DFT results

Task: estimate the GGA-PBE result for a neutral rubidium self-interstitial in K2PtCl6-type Cl$_6$Rb$_2$W (calculated in a cell of 36 atoms) (remark: doubtful: the average over energy may be far from the value at the Fermi level itself, and can even change the other way).
Answer: near-Fermi-level density of states (DOS, window half-width ≈ 0.4 eV) 0.800 states/eV per atom

Q: What does r2SCAN+rVV10 give for Zr substituting for Hf in Hf2Ti2AlN3 [P63/mmc] (25% Zr)?
A: The near-Fermi-level density of states (DOS, window half-width ≈ 0.4 eV) is 0.269 states/eV per atom.

Q: What does GGA-PBEsol give for PVZr [Pnma]?
A: The near-Fermi-level density of states (DOS, window half-width ≈ 0.4 eV) is 0.506 states/eV per atom.

Task: estimate the r²SCAN result for La$_2$NiO$_4$ [Fmmm].
Answer: near-Fermi-level density of states (DOS, window half-width ≈ 0.4 eV) 0.255 states/eV per atom, spin polarisation near the Fermi level -62.37 % and largest atomic spin magnetic moment 1.046 μB
Measurements on La2NiO4 (P42/ncm) find an ordered moment of 1.7 μB (for Ni, roughly).

Task: estimate the RPBE result for Au5CuSn6 [R-3].
Answer: near-Fermi-level density of states (DOS, window half-width ≈ 0.4 eV) 0.356 states/eV per atom

Q: What does PW91 give for the neutral hydrogen interstitial in Mo$_2$NbS$_8$Ta [P$\bar{6}$m2] (calculated in a cell of 36 atoms)?
A: The near-Fermi-level density of states (DOS, window half-width ≈ 0.4 eV) is 0.285 states/eV per atom.

Task: estimate the r²SCAN result for Al$_2$CuPt [P4mm].
Answer: near-Fermi-level density of states (DOS, window half-width ≈ 0.4 eV) 0.295 states/eV per atom

Q: What does GGA-PBE give for a neutral O interstitial in CuAl6 [C2/m] (28-atom cell)?
A: The near-Fermi-level density of states (DOS, window half-width ≈ 0.4 eV) is 0.365 states/eV per atom.

Task: estimate the revTPSS result for hexagonal Si$_2$Ta.
Answer: near-Fermi-level density of states (DOS, window half-width ≈ 0.4 eV) 0.302 states/eV per atom

Q: What does r²SCAN give for IrZr$_2$ [I4/mcm]?
A: The near-Fermi-level density of states (DOS, window half-width ≈ 0.4 eV) is 0.979 states/eV per atom.

Q: What does GGA-PBE give for a neutral tungsten monovacancy (site 4 of 5) in C$_7$Mo$_2$W$_5$ [Cm] (calculated in a cell of 42 atoms)?
A: The near-Fermi-level density of states (DOS, window half-width ≈ 0.4 eV) is 0.232 states/eV per atom.

Task: estimate the revTPSS result for a neutral oxygen monovacancy (site 2 of 6) in O$_6$ReW [Cmmm] (calculated in a cell of 24 atoms).
Answer: near-Fermi-level density of states (DOS, window half-width ≈ 0.4 eV) 0.323 states/eV per atom